Computed values

According to r²SCAN, HfNbC2 in R-3m has a mass density of 10.39 g/cc, an E_compound − E_competing phases of -5 meV atom⁻¹ and a DOS(EF) of 0.31 per eV per atom.
According to HSE06, Na2MgSiO4 in Pc, no. 7 has a theoretical Eg of 5.7 eV.
According to r²SCAN, ZnGa2SnN4 in I-42m, no. 121 has a formation energy per atom of -0.3 eV per atom.
Experimentally, CuGaO2 (R-3m) has a volume of 11.32 Å³/atom (diffraction). At the r²SCAN+rVV10 level, delafossite CuGaO2 shows an atomic volume of 11 Å^3/atom.
According to HSE06, TmCuMo2O8 in P2/c has an atomic volume of 12 Å^3/atom.
According to r²SCAN+rVV10, the (210) surface of MgGa2SnN4 in Pmn21 has an E_surf of 1.9 J/m2.
At the r²SCAN+U, scaled to measurement level, Ca3(TeO3)2Br2 in C2/m, no. 12 shows a Mn²⁺ emission energy (r2SCAN+U) of 1.92 eV.
At the HSE06 level, MnGe2Se4 in Cc, no. 9 shows a theoretical minimum direct energy gap of 2.17 eV and a theoretical fundamental gap including spin–orbit effects of 2.16 eV.